DFT (PBEsol) run on AgCuCdSiSe4 in I-4 (remark: without LO-TO splitting) finished: highest-frequency Γ mode without LO–TO splitting = 394 cm^-1
MACE-MPA-0 (machine-learned potential) run on NaGeH in P21/m (remark: without LO-TO splitting) finished: highest-frequency Γ mode without LO–TO splitting = 1564 cm^-1
PET-OMat-S (machine-learned potential) run on zirconium hafnium niobium nitride (ZrHfNbN3) in P3m1, #156, -2.25% biaxial strain in (0001), no Poisson relaxation (remark: without LO-TO splitting) finished: highest-frequency Γ mode without LO–TO splitting = 560 cm^-1
DFT (PBEsol) run on GaAl3N3As in P3m1, -1.6% biaxial strain in the (0001) plane (remark: without LO-TO splitting) finished: highest-frequency Γ mode without LO–TO splitting = 707 cm^-1
DFT (PBEsol) run on aluminum hafnium oxide (Al2Hf2O7) in C2/m, #12 (remark: without LO-TO splitting) finished: highest-frequency Γ mode without LO–TO splitting = 890 cm^-1
DFT (PBEsol) run on ordered CdS0.25Te0.75 in Cm, #8 (remark: without LO-TO splitting) finished: highest-frequency Γ mode without LO–TO splitting = 259 cm^-1
r2SCAN meta-GGA run on MgZrIrNi intermetallic in F-43m, #216 (remark: without LO-TO splitting) finished: highest-frequency Γ mode without LO–TO splitting = 301 cm^-1
PET-MAD-S 1.6 (machine-learned potential) run on B19 TiPd in Pmma, #51, +2.4% biaxial strain in (100), no Poisson relaxation (remark: without LO-TO splitting) finished: highest-frequency Γ mode without LO–TO splitting = 226 cm^-1
r2SCAN meta-GGA run on yttrium bismuth oxide (Y6BiO12) in R-3, #148, -1.6% uniaxial strain parallel to [0001] (remark: without LO-TO splitting) finished: highest-frequency Γ mode without LO–TO splitting = 642 cm^-1
r2SCAN+D3(BJ)-ATM run on elpasolite Cs2NaInBr6 (remark: without LO-TO splitting) finished: highest-frequency Γ mode without LO–TO splitting = 185 cm^-1
SOGGA run on BaSi2 in P4332, -2.4% biaxial strain in the (001) plane (remark: without LO-TO splitting) finished: highest-frequency Γ mode without LO–TO splitting = 403 cm^-1; vs measured: BaSi2 (orthorhombic, Pnma): highest zone-centre phonon 486 cm⁻¹ (film, Raman microscopy)
HSE06 hybrid DFT run on Zr2Ir3Cd2 intermetallic in R-3m, #166, +2.4% uniaxial strain parallel to [1-100] (remark: without LO-TO splitting) finished: highest-frequency Γ mode without LO–TO splitting = 203 cm^-1
DFT (PBEsol) run on Sc2Co3Ga intermetallic in R-3m, #166, +0.5% uniaxial strain parallel to [1-100] (remark: without LO-TO splitting) finished: highest-frequency Γ mode without LO–TO splitting = 351 cm^-1
r2SCAN meta-GGA run on ordered MgS0.4Te0.6 in I-4m2, #119, [110], [001] shear strain component = +1.8% (remark: without LO-TO splitting) finished: highest-frequency Γ mode without LO–TO splitting = 329 cm^-1
rVV10 run on Sr2SCl2 in P-3m1, #164, in the unit cell of Ca2SCl2 (remark: without LO-TO splitting) finished: highest-frequency Γ mode without LO–TO splitting = 273 cm^-1
DFT (PBEsol) run on Cd3Se2Te in I-4m2 (remark: without LO-TO splitting) finished: highest-frequency Γ mode without LO–TO splitting = 179 cm^-1
DFT (PBEsol) run on Li3SbS4 in P-43m, #215, +1% biaxial strain in (001), no Poisson relaxation (remark: without LO-TO splitting) finished: highest-frequency Γ mode without LO–TO splitting = 389 cm^-1
DFT (PBEsol) run on BaSrAg2S2Se in Cm, #8, pressurized to 2 GPa (remark: without LO-TO splitting) finished: highest-frequency Γ mode without LO–TO splitting = 278 cm^-1
r2SCAN meta-GGA run on Cd2Ge2AsP3 in C2, -1% uniaxial strain along [100] (remark: without LO-TO splitting) finished: highest-frequency Γ mode without LO–TO splitting = 379 cm^-1
HSE06 hybrid DFT run on Ta2W2Ru in I4/mmm (remark: without LO-TO splitting) finished: highest-frequency Γ mode without LO–TO splitting = 220 cm^-1
r2SCAN meta-GGA run on magnesium indium gallium oxide (Mg2In3GaO8) in R-3m, #166 (remark: without LO-TO splitting) finished: highest-frequency Γ mode without LO–TO splitting = 627 cm^-1
PET-MAD-S 1.6 (machine-learned potential) run on WSi5C6 in P3m1 (remark: without LO-TO splitting) finished: highest-frequency Γ mode without LO–TO splitting = 887 cm^-1
DFT (PBEsol) run on molybdenum germanide (MoGe) in Pm-3m, #221, in the unit cell of MoSi (remark: without LO-TO splitting) finished: highest-frequency Γ mode without LO–TO splitting = 240 cm^-1
HSE06 hybrid DFT run on InFeB2O6 in R-3, -1% uniaxial strain along [11-20] (remark: not the ground state; without LO-TO splitting) finished: highest-frequency Γ mode without LO–TO splitting = 1265 cm^-1
r2SCAN meta-GGA run on actinium oxide (Ac2O3) in P-3m1, #164, pressurized to 16 GPa (remark: without LO-TO splitting) finished: highest-frequency Γ mode without LO–TO splitting = 456 cm^-1
optB88-vdW run on HgGeSb2 in R-3m, #166, in the unit cell of InGeSb2 (remark: without LO-TO splitting) finished: highest-frequency Γ mode without LO–TO splitting = 109 cm^-1
DFT (PBEsol) run on HfFeGa5 intermetallic in P4/mmm, #123, -3.6% uniaxial strain parallel to [100] (remark: without LO-TO splitting) finished: highest-frequency Γ mode without LO–TO splitting = 333 cm^-1
HSE06 hybrid DFT run on MoPt2 in Immm, -1% uniaxial strain along [100] (remark: without LO-TO splitting) finished: highest-frequency Γ mode without LO–TO splitting = 187 cm^-1
r2SCAN meta-GGA run on NaGeSb in P6_3mc, #186 (remark: without LO-TO splitting) finished: highest-frequency Γ mode without LO–TO splitting = 226 cm^-1
PET-OMAD-S (machine-learned potential) run on InGa2NAs2 in Imm2, #44, [100], [001] shear strain component = +1.12% (remark: without LO-TO splitting) finished: highest-frequency Γ mode without LO–TO splitting = 435 cm^-1
r2SCAN+D3(BJ) run on 3R-MoS2, under uniaxial strain of +3% in the [11-20] direction, other dimensions fixed (remark: without LO-TO splitting) finished: highest-frequency Γ mode without LO–TO splitting = 463 cm^-1; vs measured: unstrained MoS2 (P63/mmc): highest zone-centre phonon 470 cm⁻¹ (300 K, infrared reflectivity)
DFT (PBEsol) run on Ca3NbSn2O9 in P-3m1 (remark: without LO-TO splitting) finished: highest-frequency Γ mode without LO–TO splitting = 817 cm^-1